{"formula": "OsLaGe3", "sg": "No. 107", "xc": "GGA-PBEsol", "resistivity from phonons at 300 K (in the basal plane) [μΩ cm]": 36.69, "resistivity from phonons at 300 K (along c) [μΩ cm]": 21.09, "electron-phonon coupling constant λ": 0.359, "electrons' mean free path at 300 K [nm]": 7.134}
{"formula": "CaO2", "sg": "Immm", "case": "at 10 GPa", "xc": "r2SCAN-L", "volume [Å³ per atom]": 11.7}
{"formula": "AlGaN2", "sg": "No. 166", "case": "under an applied pressure of 1.5 GPa", "xc": "GGA-PBEsol", "calculated smallest direct gap [eV]": 2.839}
{"formula": "B20 AlPt", "case": "under uniaxial strain of +1.2% in the [111] direction", "xc": "r²SCAN", "density of states within about 0.2 eV of the Fermi level [states/eV per atom]": 0.194, "energy relative to the unstrained cell [meV/atom]": 1.394, "uniaxial stress, positive in tension [GPa]": 2.521}
{"formula": "SnAg2MgS4", "sg": "No. 111", "case": "-2% (001) biaxial strain", "xc": "DSH", "calculated smallest direct gap [eV]": 2.266}
{"formula": "CuNaS", "sg": "No. 194", "xc": "r²SCAN", "calculated band gap [eV]": 0.79}
{"formula": "InWTi2", "sg": "No. 123", "case": "under uniaxial strain of +3% in the [110] direction", "xc": "r²SCAN", "remark": "without LO-TO splitting", "highest zone-center phonon frequency [cm⁻¹]": 294}
{"formula": "ScKFr2Br2Cl4", "sg": "No. 139", "xc": "PET-MAD-S 1.6 (machine-learned potential)", "bulk modulus [GPa]": 18}
{"formula": "Al3P2As", "sg": "No. 8", "xc": "MACE-MPA-0 (machine-learned potential)", "shear modulus (Hill average) [GPa]": 41.28, "Young's modulus (Hill average) [GPa]": 107.9, "Poisson's ratio (Hill average)": 0.307, "Vickers hardness (empirical estimate) [GPa]": 6.233, "longitudinal speed of sound in a polycrystal [km/s]": 7.268, "transverse speed of sound in a polycrystal [km/s]": 3.836}
{"formula": "SnZn4S3Se2", "sg": "No. 44", "xc": "LDA", "density of states within about 0.2 eV of the Fermi level [states/eV per atom]": 0.130}
{"formula": "2H β-CuCNS", "case": "+0.5% (10-10) biaxial strain", "xc": "GGA-PBEsol", "calculated smallest direct gap [eV]": 2.270, "observed": "CuCNS (rhombohedral beta-CuCNS, R3m): smallest direct gap = 3.84 eV (film, UV-vis absorption)"}
{"formula": "SnMgPb3S5", "sg": "No. 160", "xc": "GGA-PBEsol", "elastic constant C44 [GPa]": 47.29, "Poisson's ratio (Hill average)": 0.284, "longitudinal speed of sound in a polycrystal [km/s]": 4.024, "transverse speed of sound in a polycrystal [km/s]": 2.211, "elastic Debye temperature [K]": 255.6}
{"formula": "In5Br3I2", "sg": "C2/m", "xc": "r²SCAN", "hole mass (harmonic mean over directions) [m_e]": 0.337, "highest zone-centre vibration of the computed cell [cm⁻¹]": 92.72}
{"formula": "HgBr", "sg": "No. 139", "xc": "rev-vdW-DF2", "remark": "without LO-TO splitting", "highest zone-center phonon frequency [cm⁻¹]": 199, "observed": "highest zone-centre phonon = 221 cm⁻¹ (tetragonal, single crystal, 300 K, A1g mode, Raman scattering)"}
{"formula": "ZnMg5S2Te4", "sg": "No. 156", "xc": "r²SCAN", "mean electron effective mass [electron masses]": 0.23}
{"formula": "Sr2SiO4", "sg": "No. 139", "xc": "LAK", "hole mass (harmonic mean over directions) [m_e]": 1.148}
{"formula": "SnZnCu2Se3Te", "sg": "No. 8", "xc": "HSE06", "remark": "doubtful", "calculated smallest direct gap [eV]": 0.581}
{"formula": "GaAl2As3", "sg": "P3m1", "xc": "PET-OMat-S (machine-learned potential)", "volume [Å³ per atom]": 23.6}
{"formula": "Bi10SrBa", "sg": "No. 12", "case": "applied [010]–[100] shear of +4.5%", "xc": "GGA-PBEsol", "density of states within about 0.4 eV of the Fermi level [states/eV per atom]": 0.521, "shear stress [GPa]": 0.545}
{"formula": "Pb3HgSnS5", "sg": "R3m", "xc": "PET-OMat-S (machine-learned potential)", "volume [Å³ per atom]": 25.5}
{"formula": "Sr5BaSSe3Te2", "sg": "No. 8", "case": "under uniaxial strain of -2.4% in the [100] direction", "xc": "r²SCAN", "remark": "without LO-TO splitting", "highest zone-center phonon frequency [cm⁻¹]": 191}
{"formula": "Zr3HfC4", "sg": "No. 65", "xc": "r2SCAN-L", "formation energy [eV per atom]": -1.05}
{"formula": "hexagonal diamond Si", "sg": "P63/mmc", "xc": "spline MEAM (force field)", "lowest optical phonon at the zone centre (negative if imaginary) [cm⁻¹]": 156.0}
{"formula": "Al4N3P", "sg": "No. 215", "xc": "GGA-PBEsol", "bulk modulus [GPa]": 156}